DFT results

CaHOBr [P6_3mc, no. 186] by DFT-r2SCAN → minimum optical phonon frequency ω_min at the Γ point (imaginary modes negative) 53.35 cm⁻¹, average ε∞ 3.040, n_avg (long-wavelength limit, mean over directions) 1.744, optical anisotropy Δn (ne − no) -0.010
In4Al2AsPSb4 [C2, no. 5] by DFT-HSE06 → V/N 30 A^3/atom
CoRuPd2Si2 [P-4m2] by HSE12s (remark: doubtful: the cell and its end members may not have kept one structure) → E_mix (ref. CoPdSi and RuPdSi, both P4/nmm) -296.0 meV atom⁻¹
francium zinc fluoride Fr2ZnF5 [P4/mmm, no. 123], [110] axis strained uniaxially by -1% by DFT-PBEsol → minimum optical phonon frequency ω_min at the Γ point (imaginary modes negative) 41.70 cm⁻¹
chromium carbide CrC [Fm-3m, no. 225], (110) plane strained biaxially by +1.6%, remaining dimensions unchanged by DFT-PBEsol → minimum optical phonon frequency ω_min at the Γ point (imaginary modes negative) 444.8 cm⁻¹
SnSi3O8 [Immm] by DFT-PBEsol → harmonic mean of the directional hole effective masses 1.323 mₑ, polycrystalline shear modulus in the Voigt-Reuss-Hill approximation 148.8 GPa, Young's modulus (Voigt–Reuss–Hill average) 373.6 GPa, Poisson's ratio from the Hill-averaged bulk and shear moduli 0.256, longitudinal acoustic velocity (polycrystalline average) 9.400 km s⁻¹
L12 FePd3 by DFT-HSE06 → minimum optical phonon frequency ω_min at the Γ point (imaginary modes negative) 132.0 cm⁻¹
Mg-Ir-Ag compound Mg6IrAg2 [P-3m1, no. 164] by PET-OMAD-S (machine-learned potential) → V/N 18 A^3/atom
tin silicide SnSi5 [P2/m, no. 10], in the unit cell of GeSi5 by DFT-HSE06 → calculated Eg^dir 0.244 eV
VMnIrNi [Pmmm], +2% uniaxial strain along [100], other dimensions held by r2SCAN+rVV10 (remark: doubtful) → net spin moment 0.6 μ_B/atom
V-Pt-Al compound VPt2Al [Fm-3m, no. 225] by DFT-HSE06 (remark: doubtful: the cell is unstable against strain in DFT) → single-crystal elastic constant C11 132.2 GPa, single-crystal elastic constant C12 223.0 GPa, single-crystal elastic constant C44 83.65 GPa
Sc-Ta compound ScTa5 [Cmmm, no. 65] by PET-MAD-S 1.6 (machine-learned potential) → compression modulus 132 GPa
PtS2Cl2 [C2/m, no. 12] by vdW-DF3-opt2 → compression modulus 40 GPa
Sc-Ni-Al compound ScNi2Al [P6_3/mmc, no. 194] by LAK → V/N 15 A^3/atom
BC8 Si, [001] axis strained uniaxially by -1.5% by GFN1-xTB (tight binding) → minimum optical phonon frequency ω_min at the Γ point (imaginary modes negative) 139.4 cm⁻¹
Mg2CuIn [Cmmm] by DFT-PBEsol (remark: without LO-TO splitting) → highest phonon wavenumber at q = 0 (without LO–TO splitting) 313 cm⁻¹
RuRhCdSn [F-43m] by DFT-PBEsol (remark: without LO-TO splitting) → highest phonon wavenumber at q = 0 (without LO–TO splitting) 197 cm⁻¹
ScSn3C3N [Pm, no. 6] by DFT-HSE06 → V/N 16 A^3/atom
tantalum niobium nitride Ta5NbN10 [Amm2, no. 38] by DFT-HSE06 → calculated band gap 2.2 eV
Ba-Pt-Ga compound BaPtGa [P6_3/mmc, no. 194], in the unit cell of SrPtGa by DFT-PBEsol → calculated band gap 0.0 eV
Co-Ni-Al compound Co2NiAl [P4/mmm, no. 123], [110] axis strained uniaxially by -1% by DFT-HSE06 (remark: without LO-TO splitting) → highest phonon wavenumber at q = 0 (without LO–TO splitting) 338 cm⁻¹
yttrium gallium fluoride YGaF6 [R-3, no. 148] by HLE17 → conduction-band effective mass 0.79 mₑ
cesium rhodium sulfide CsRhS2 [R-3m, no. 166] by AM05 → calculated band gap 0.9 eV
tetragonal LaVO4 [I4_1/amd, no. 141], [001] axis strained uniaxially by +2% by PET-OMAD-S+D3(BJ) (machine-learned potential) → V/N 15 A^3/atom; vs experimental value: unstrained LaVO4 (P21/c): volume = 13.90 Å³/atom (293 K, diffraction)
MgLaLuSiO6 [R3, no. 146] by SevenNet-0 (machine-learned potential) → V/N 11 A^3/atom
Ca-Y-Pt-Ga compound CaYPt4Ga2 [P-6m2, no. 187] by N12 → N(E) within ~0.2 eV of EF 0.465 states/eV per atom
Sr-Ag-Pt-Sn compound SrAgPt2Sn [I-4m2, no. 119] by SCAN → ΔHf -0.7 eV per atom
palladium nickel silicide PdNiSi2 [Pmm2, no. 25] by vdW-DF2 → calculated band gap 0.0 eV
BiSBr [P21/m], -0.8% biaxial strain in the (100) plane by MACE-MPA-0+D3(BJ) (machine-learned potential) → V/N 30 A^3/atom; vs experimental value: unstrained BiSBr (Pnma): volume = 26.00 Å³/atom (diffraction)
Sc4SSe3Te2 [R3m, no. 160] by rVV10 → harmonic mean of the directional hole effective masses 0.413 mₑ, polycrystalline shear modulus in the Voigt-Reuss-Hill approximation 19.11 GPa, Young's modulus (Voigt–Reuss–Hill average) 48.68 GPa, single-crystal elastic constant C11 90.66 GPa, single-crystal elastic constant C12 25.70 GPa
Al4AsBi3 [Pmm2, no. 25] by DFT-HSE06 → density 5.705 g/cc, mean NN distance 2.614 Å, cell length a 4.370 Å, unit cell dimension b 8.758 Å, unit cell dimension c 6.159 Å, avg. NN distance at the Bi site (4 neighbors) 2.729 Å
Zr2S [P-3m1] by DFT-PBEsol → compression modulus 127 GPa